DFT results

| Formula | Symmetry | Case | measured | Method | Remark | Result |
|---|---|---|---|---|---|---|
| AgCu9 | Pmmm | - | - | r2SCAN+SOC | - | mean density of states in a window of roughly ±0.4 eV centred on E$_F$ 0.282 states/eV per atom |
| Mg3Ga2GeO8 | Cm | neutral O vacancy (site 4 of 8), 28-atom cell, from the pure elements | - | r2SCAN | - | formation enthalpy 6.0 eV |
| Sc$_6$BiSb$_2$Se$_3$ | C2/m | - | - | PBEsol | - | isotropic aggregate V$_P$ 4.813 km/s; transverse acoustic velocity v$_T$ in polycrystalline form 2.747 km/s; θ$_D$^el 323.5 K |
| Ti$_4$C$_2$AsP | P-6m2 | point defect $\mathrm{V_{Ti}}$[0] (site 2 of 2), 32-atom cell, from the pure elements | - | r2SCAN | - | formation enthalpy 4.8 eV |
| La$_3$UAs$_4$ (lanthanum uranium arsenide) | Pm-3m | - | - | PBEsol | - | magnetization M 0.3 Bohr magnetons per atom |
| TaSe$_2$ (tantalum selenide) | R-3m | nanosheet, 1 layer | TaSe2 (P63/mmc): work function 5.5 eV (film, 4 layers, in-situ ultraviolet photoemission) | rVV10 | - | WF 4.8 eV |
| intermetallic Li$_7$Mg$_5$Ni$_4$Ag$_2$ | Cm | - | - | N12 | - | theoretical electronic band gap 0.0 eV |
| intermetallic LaPt$_3$Cu$_2$ | P6/mmm | point defect $\mathrm{La_{Cu}}$[0], 36-atom cell | - | r2SCAN | - | mean radial displacement of the defect's first coordination shell (positive outward) 0.170 Å; maximum change in position of a host atom 0.306 Å |
| H$_6$Cu$_3$ZnO$_6$Cl$_2$ | P-3m1 | point defect $\mathrm{Fe_{Cu}}$, 1 in 6 | - | HSE06 | - | theoretical HOMO-LUMO gap 1.534 eV; total spin magnetic moment of the cell 9 Bohr magnetons; max. atomic spin moment m$_s$ 3.678 Bohr magnetons |
| intermetallic HfTiAuCu | P4mm | - | - | PBEsol | - | theoretical electronic band gap 0.0 eV |
| SrAl$_2$As$_2$ (strontium aluminum arsenide) | P6$_3$/mmc | point defect $\mathrm{V_{Al}}$[0], 40-atom cell | - | HSE06 | doubtful | total spin magnetic moment of the cell 0.500 Bohr magnetons; max. atomic spin moment m$_s$ 0.020 Bohr magnetons |
| CsCl-type BaTe | - | point defect $\mathrm{As_{Te}}$, 1 in 16 | - | PBEsol | doubtful: the moment doesn't fit the electron count, so bands are partly filled on this k-mesh | total spin magnetic moment of the cell 0.778 Bohr magnetons; max. atomic spin moment m$_s$ 0.326 Bohr magnetons |
| WPt14Pd | P4/mmm | neutral Pt vacancy (site 1 of 5), 32-atom cell | - | BEEF-vdW | - | mean density of states in a window of roughly ±0.4 eV centred on E$_F$ 1.223 states/eV per atom |
| KTbS$_2$ (potassium terbium sulfide) | R-3m | - | - | HSE06 | - | max. atomic spin moment m$_s$ 5.899 Bohr magnetons |
| intermetallic NbVCrCo | I4/mmm | - | - | r2SCAN | doubtful | mass per unit volume 7.785 g/cm3; average distance from each atom to its closest neighbor 2.602 Å; lattice parameter a 4.272 Å; c lattice constant 11.91 Å; mean separation ⟨d⟩ between vanadium and its 14 closest neighbors 2.776 Å; mean separation ⟨d⟩ between niobium and its 14 closest neighbors 2.777 Å |
| HfNb$_3$O$_6$ (hafnium niobium oxide) | R-3 | point defect $\mathrm{Se_{O}}$ (3-fold site), 1 in 24 | - | r2SCAN+D3(BJ) | - | ΔE$_{sub}$ 4.7 eV |